DFT results

Task: estimate the optB88-vdW result for a F-for-C substitution (FC) (site 2 of 2) in Ta4AlC3 MAX phase (x_F = 4.17%).
Answer: N(E) within ~0.4 eV of E_F 0.318 states/eV per atom

Q: What does DFT (LDA) give for a neutral Cu-on-Ru antisite (CuRu) in RuCuCo2Al4 in I4/mmm, #139 (32-atom cell, μ_i = μ_i(pure element)) (remark: doubtful: it includes the strain energy of another functional's geometry)?
A: The formation energy E_f is 0.93 eV.

Q: What does DFT (r2SCAN) give for a Na-for-Ca substitution (NaCa) in Ca2PdZn4Si3 in P-4m2, #115 (substituted fraction x = 1/8)?
A: The ΔE_sub is 1.63 eV.

Q: What does DFT (LDA) give for a neutral In vacancy (VIn) (site 1 of 3) in Sc2In3N5 in R3m, #160 (30-site supercell)?
A: The computed occupied-unoccupied gap is 0.172 eV.

Task: estimate the DFT (PBEsol) result for Ba4CrCuF12 in C2/m, #12 (remark: doubtful).
Answer: effective mass of electrons 3.83 mₑ

Task: estimate the PET-OMat-S+D3(BJ) (machine-learned potential) result for Hf4Te3SH4Br4 in R3m, #160.
Answer: second-order elastic constant C44 9.79 GPa, largest normal-mode wavenumber at the simulation cell's Brillouin-zone center 1330 cm-1, formation energy referenced to the R3m phases of HfSHBr and HfTeHBr 4.232 meV/atom and Poisson's ratio (Voigt–Reuss–Hill average) 0.252

Q: What does r2SCAN+SOC give for SrPtAu11 in P-1, #2?
A: The N(E) within ~0.4 eV of E_F is 0.281 states/eV per atom.

Task: estimate the DFT (PBEsol) result for a Ti-for-Ga substitution (TiGa) in NiGa2O4 in I41/amd, #141 (substituted fraction x = 1/8).
Answer: lattice constant a 5.898 Å, c-axis lattice parameter 8.334 Å, average bond length at the dopant site (6 nearest neighbors) 1.980 Å and volume change per atom 0.652 %

Q: What does r2SCAN+SOC give for a sheet of ZrTiSe2Te2 in P2/m (1 layer)?
A: The vacuum work function is 5.11 eV.

Q: What does DFT (PBEsol) give for a neutral Al vacancy in Au5Al in P-62m (36-atom cell)?
A: The N(E) within ~0.4 eV of E_F is 0.309 states/eV per atom.

Task: estimate the r2SCAN+SOC result for the (010) surface of Pd3Ge in Pnma, #62 (slab thickness = 3.9 Å).
Answer: computed energy gap 0.00 eV

Q: What does hybrid DFT (HSE06) give for the (100) surface of Cs2AsF5 in I4mm (6.6 Å film)?
A: The computed energy gap is 5.97 eV.

Q: What does DFT (r2SCAN) give for CaAs in P-62m, #189?
A: The cell volume per atom is 26.5 Å³ per atom.
Experiment gives it a volume of 26.39 Å³/atom (diffraction).

Q: What does rVV10 give for a sheet of GeI2 in R-3m (3 layers)?
A: The E_vac − E_VBM is 6.00 eV.

Q: What does DFT (r2SCAN) give for the (11-20) surface of ZrV3C4 in R-3m, #166 (slab thickness = 4.5 Å)?
A: The N(E) within ~0.2 eV of E_F is 0.493 states/eV per atom.

Task: estimate the hybrid DFT (HSE06) result for the (0001) surface of Li3As in P63/mmc, #194 (slab thickness = 7.8 Å).
Answer: E_vac − E_CBM 1.48 eV

Q: What does DFT (LDA) give for TiSnPtSe6 in P312 (remark: doubtful: it relaxed to a cell whose proportions differ from the given one's by over 8%)?
A: The formation energy from the elements is -0.56 eV per atom.

Q: What does DFT (PBEsol) give for KHgS in C2/m, #12?
A: The G_H is 10.55 GPa, the aggregate Young's modulus Y (VRH) is 28.36 GPa, the Poisson's ratio (Voigt–Reuss–Hill average) is 0.345, the longitudinal sound speed in the polycrystalline material is 2.853 km s⁻¹ and the S-wave velocity of the polycrystalline material is 1.389 km s⁻¹.

Q: What does GAM give for a Cu-for-Pd substitution (CuPd) in Hf2PdAg3 in P4mm, #99 (substituted fraction x = 1/4)?
A: The N(E) within ~0.4 eV of E_F is 0.467 states/eV per atom.

Q: What does BEEF-vdW give for a Ga-for-In substitution (GaIn) in A15 Nb3In (substituted fraction x = 1/8)?
A: The N(E) within ~0.4 eV of E_F is 1.310 states/eV per atom.

Task: estimate the DFT (r2SCAN) result for the (010) surface of CoCuInBi in Pmc21, #26 (slab thickness = 5.5 Å) (remark: doubtful).
Answer: spin polarization near E_F -27.93 %

Q: What does DFT (PBEsol) give for the (110) surface of Sn3AsTe2 in I4/mmm, #139 (slab thickness = 12.1 Å)?
A: The γ_surf is 0.24 J/m^2.

Task: estimate the hybrid DFT (HSE06) result for a neutral Si vacancy (VSi) (site 2 of 2) in Sn3Si2 in Imma, #74 (in the tin-rich limit, using a cell of 30 atoms) (remark: doubtful: it includes the strain energy of another functional's geometry).
Answer: formation energy E_f 2.78 eV

Task: estimate the DFT (PBEsol) result for neutral N at an interstitial site (N_{i}) in La2Ag2SiSn in P3m1, #156 (24-site supercell).
Answer: N(E) within ~0.4 eV of E_F 0.365 states/eV per atom